When BaC2 (C2/c) is calculated with HSE06, the calculated band gap is 3.15 eV. In experiments on K3Ta3O12B2 (P-62m), the band gap is 4.2 eV (powder). We ran HSE06 on hexagonal K₃Ta₃O₁₂B₂ (P6̄2m) and found that its calculated band gap is 4.24 eV. When BaAl4S7 (Cmm2) is calculated with r2SCANh, the calculated band gap is 3.49 eV. We ran HSE06 on monoclinic CuPrS₂ (P2₁/c) (remark: 4f levels left out) and found that its calculated band gap is 2.03 eV. When beta1-ThK₂F₆ is calculated with HSE06, the calculated band gap is 8.92 eV. We ran DD-r2SCANH with spin-orbit coupling on orthorhombic TiZrN₂Cl₂ (Pmm2) and found that its calculated band gap is 2.38 eV. When NaLi5B2N4 (P-1) is calculated with HSE06, the calculated band gap is 4.22 eV. When EuAlSiN3 (P21) is calculated with r2SCAN, the calculated band gap is 0.76 eV.